Calculated properties

LDA run on AlSiS [R-3m], -0.75% biaxial strain in the (0001) plane finished: volume = 21 Å³/atom
LC-ωPBE run on Ba2LaNbO6 [C2/m], -2% uniaxial strain along [100] finished: volume = 16 Å³/atom; vs measured: unstrained Ba2LaNbO6 (C2/m): volume 16.10 Å³/atom (diffraction)
GFN1-xTB (tight binding) run on ordered Ge0.2Si0.8 [I-4m2, tetragonal], under 1.5 GPa finished: volume = 22 Å³/atom
r2SCAN+rVV10 run on copper dialuminide [P21/m, monoclinic] finished: volume = 14 Å³/atom; vs measured: CuAl2 (I4/mcm): volume 14.96 Å³/atom (diffraction)
PET-MAD-S 1.6 (machine-learned potential) run on CuScS2 [P3m1, trigonal] finished: volume = 18 Å³/atom; vs measured: volume 18.40 Å³/atom (diffraction)
PET-OMAD-S (machine-learned potential) run on tetragonal calcium tungstate finished: volume = 13 Å³/atom; vs measured: volume 13.03 Å³/atom (diffraction)
r²SCAN run on Ba6Bi2SbBr3 [C2/m] finished: volume = 43 Å³/atom
SevenNet-0 (machine-learned potential) run on PtRu3La2 [R-3m, rhombohedral] finished: volume = 19 Å³/atom